Computed values

AlB7N8 (Cm, monoclinic), P = 4 GPa / PBE+D3(BJ) / volume: 8.4 Å3/atom
HfMoN2 (P3m1, trigonal), under biaxial strain of -1.6% in the (0001) plane / PBEsol / volume: 10.4 Å3/atom
In6AlAs7 (I-4m2) / PBEsol / volume: 27.4 Å3/atom
InGa4AlSb6 (Cm, monoclinic), under biaxial strain of -1.5% in the (001) plane / PET-OMat-S (machine-learned potential) / volume: 30.5 Å3/atom
YAlO3 (Imma, orthorhombic) / PBEsol / volume: 10.1 Å3/atom [measured: YAlO3 (P63/mmc): volume = 12.34 Å³/atom (diffraction)]
Tm3Fe11B4 (P6/mmm, hexagonal) / PBE / volume: 12.1 Å3/atom
CoZnO2 (P3m1) / PBE (remark: not the ground state) / volume: 12.1 Å3/atom
SnSe (P63/mmc) / r2SCAN / volume: 27.7 Å3/atom [measured: SnSe (Fm-3m): volume = 27.27 Å³/atom (diffraction)]